Calculated properties

[DFT (LDA)] MnSiN2 (Pna2_1), Sb substituting for Si, sublattice concentration 1/8 (remark: doubtful: it includes the strain energy of another functional's geometry): substitutional energy = 6.42 eV
[SevenNet-l3i5 (machine-learned potential)] TaNbN2Br2 (P3m1) (remark: doubtful: it includes the strain energy of another functional's geometry): formation energy referenced to the P3m1 phases of NbNBr and TaNBr = -9.737 meV per atom
[DFT-PBE] TiMo (Cmmm), (010) surface plane, 9.3 Å thick: mean NN distance = 2.678 Å, film thickness measured between the outermost atomic centers = 6.975 Å, smallest interatomic separation = 2.676 Å
[DFT-r2SCAN] TiNbSiGe (Cm), neutral Ge vacancy, 32-atom cell: mean radial displacement of the defect's first coordination shell (positive outward) = -0.086 Å, maximum change in position of a host atom = 0.261 Å
[LAK] trigonal Se (P3221), P substituting for Se, 3.7% P: calculated widest DOS gap near the Fermi level EF = 0.693 eV, calculated energy separation between the highest filled and lowest empty states = 0.000 eV [observed: undoped Se (hexagonal selenium, P3121): band gap = 1.8 eV (quoted experimental value)]
[DFT-PBEsol] Ta5NbN6 (P-62m), C substituting for N (next to 1 Nb and 4 Ta), 5.56% C doping: density of states within about 0.4 eV of the Fermi energy = 0.094 states/eV per atom
[DFT-PBEsol] GaAlPSb (R3m), (11-20) surface, 6.2 Å film: mean NN distance = 2.431 Å, film thickness measured between the outermost atomic centers = 4.928 Å, smallest interatomic separation = 2.330 Å
[DFT-PBE] LaNiGa2 (Cmmm), (100) surface plane, 6.4 Å thick: WF = 3.63 eV
[PET-MAD-S 1.6 (machine-learned potential)] ZrGe2Si3N8 (Pm): formation energy = -0.88 eV/atom
[DFT-r2SCAN] WMoGeSi3 (Amm2), neutral antisite W on the Ge sublattice, 36 atoms/cell: density of states within about 0.4 eV of the Fermi energy = 0.231 states/eV per atom
[revPBE] Pd (Fm-3m), (111) surface, 13.7 Å film: WF = 4.94 eV [observed: work function = 5.44 eV ((111) face)]
[DFT-r2SCAN] Ag: mean magnitude of the group velocity on the Fermi surface = 14.52 10⁵ m/s